Simulation summary

fcc copper; optB88-vdW; single-crystal elastic constant C33: 174 GPa; single-crystal elastic constant C44: 71.6 GPa; single-crystal elastic constant C66: 71.6 GPa; vs measured: C44 75 GPa (cubic, single crystal, 298 K), C66 75.2 GPa (single crystal)
NbAu2 (space group P6/mmm); HSE06+D3; cell parameter a: 4.586 Å; c: 2.686 Å; vs measured: a = 4.61, c = 2.72 Å (diffraction)
antifluorite dipotassium monosulfide; PBEsol; cell parameter a: 7.333 Å; vs measured: a = 7.39 Å (fluorite, X-ray diffraction)
Cu₃Bi₆S₁₀I (space group Pnma, #62); AM05; cell parameter a: 17.373 Å; b lattice parameter: 3.972 Å; c: 27.220 Å; vs measured: a = 17.476, b = 4.008, c = 27.391 Å (296 K, diffraction, on the paper's own axes)